Computed values

Boltzmann equation in r2SCAN+U run on LiFe2Ga2RhO8 in P4_32_12, temperature: 300, grain: 50 (remark: without scattering by spins) finished: average lattice thermal conductivity at room temperature from the Boltzmann transport equation with r2SCAN+U = 17.36 W/(m K), lattice thermal conductivity along the least conductive direction at room temperature (BTE, r2SCAN+U) = 16.98 W/(m K), κ_lat anisotropy ratio (max/min) at room temperature from BTE calculations using r2SCAN with a Hubbard U correction = 1.03, average lattice thermal conductivity at room temperature for a grain size of 50 nm (r2SCAN+U) = 4.2 W/(m K)
Boltzmann equation in r2SCAN+U run on CdV2O4 in I4_1/a, temperature: 300 (remark: without scattering by spins) finished: average lattice thermal conductivity at room temperature from the Boltzmann transport equation with r2SCAN+U = 10.85 W/(m K), lattice thermal conductivity along the least conductive direction at room temperature (BTE, r2SCAN+U) = 10.49 W/(m K), κ_lat anisotropy ratio (max/min) at room temperature from BTE calculations using r2SCAN with a Hubbard U correction = 1.05
Boltzmann equation in r2SCAN+U run on nickel orthosilicate spinel, temperature: 300 (remark: without scattering by spins) finished: average lattice thermal conductivity at room temperature from the Boltzmann transport equation with r2SCAN+U = 28.11 W/(m K), smallest principal value of the r2SCAN+U lattice thermal conductivity tensor at room temperature = 28.1 W/(m K), κ_lat anisotropy ratio (max/min) at room temperature from BTE calculations using r2SCAN with a Hubbard U correction = 1.00
Boltzmann equation in r2SCAN+U run on TiV2O7 in P-1, temperature: 300 finished: average lattice thermal conductivity at room temperature from the Boltzmann transport equation with r2SCAN+U = 1.71 W/(m K), lattice thermal conductivity along the least conductive direction at room temperature (BTE, r2SCAN+U) = 1.28 W/(m K), κ_lat anisotropy ratio (max/min) at room temperature from BTE calculations using r2SCAN with a Hubbard U correction = 1.66, r2SCAN+U average phonon linewidth-to-frequency ratio at room temperature = 5.1 %, fraction of the lattice thermal conductivity from wave-like tunneling at room temperature in r2SCAN with a Hubbard U correction = 35 %
Boltzmann equation in r2SCAN+U run on wulfenite (PbMoO4) in I41/a, temperature: 300 finished: average lattice thermal conductivity at room temperature from the Boltzmann transport equation with r2SCAN+U = 1.33 W/(m K), lattice thermal conductivity along the least conductive direction at room temperature (BTE, r2SCAN+U) = 1.19 W/(m K), κ_lat anisotropy ratio (max/min) at room temperature from BTE calculations using r2SCAN with a Hubbard U correction = 1.18, average phonon linewidth-to-frequency ratio at room temperature from the Boltzmann transport equation with r2SCAN+U = 4.62 %, off-diagonal share of the phonon thermal conductivity at room temperature in an r2SCAN+U BTE calculation = 24.96 % [measured: thermal conductivity = 1.5 W/(m K) (295 K, quoted from Pinnow et al.)]
Boltzmann equation in r2SCAN+U run on GaMoO3 in P63/mmc, temperature: 300, grain: 20 (remark: without scattering by spins) finished: average lattice thermal conductivity at room temperature from the Boltzmann transport equation with r2SCAN+U = 50.86 W/(m K), lattice thermal conductivity along the least conductive direction at room temperature (BTE, r2SCAN+U) = 44.22 W/(m K), κ_lat anisotropy ratio (max/min) at room temperature from BTE calculations using r2SCAN with a Hubbard U correction = 1.23, average lattice thermal conductivity at room temperature for a grain size of 20 nm (r2SCAN+U) = 10.1 W/(m K)
Boltzmann equation in r2SCAN+U+rVV10 run on MoOF3 (molybdenum oxytrifluoride) in Imm2, temperature: 300 (remark: without scattering by spins) finished: average lattice thermal conductivity at room temperature from the Boltzmann transport equation with r2SCAN+U = 3.95 W/(m K), lattice thermal conductivity along the least conductive direction at room temperature (dispersion-corrected r2SCAN+U) = 2.02 W/(m K), κ_lat anisotropy ratio (max/min) at room temperature from BTE calculations using r2SCAN with a Hubbard U correction = 3.40
Boltzmann equation in r2SCAN+U run on VO(SO4) (vanadyl sulfate) in C2, temperature: 300 (remark: without scattering by spins) finished: average lattice thermal conductivity at room temperature from the Boltzmann transport equation with r2SCAN+U = 6.65 W/(m K), smallest principal value of the r2SCAN+U lattice thermal conductivity tensor at room temperature = 2.71 W/(m K), κ_lat anisotropy (most conductive over least conductive direction) at room temperature calculated with r2SCAN+U = 3.4